Tb2O2Te (I4/mmm): theory against experiment

Volume
- lab: 19.32 Å³/atom (diffraction)
- calculated, DFT (PBE): 19.67 Å³/atom
- calculated, r²SCAN+rVV10: 19.13 Å³/atom
- calculated, SevenNet-l3i5 (machine-learned potential): 19.65 Å³/atom
- calculated, DFT (PBEsol): 18.68 Å³/atom
- calculated, DFT (r2SCAN): 19.34 Å³/atom

Lattice constant a
- lab: 3.937 Å (powder X-ray diffraction)
- lab: 3.939 Å (X-ray diffraction)
- calculated, DFT (PBEsol): 3.891 Å

Lattice constant c
- lab: 12.454 Å (diffraction)
- lab: 12.451 Å (powder X-ray diffraction)
- calculated, DFT (PBEsol): 12.34 Å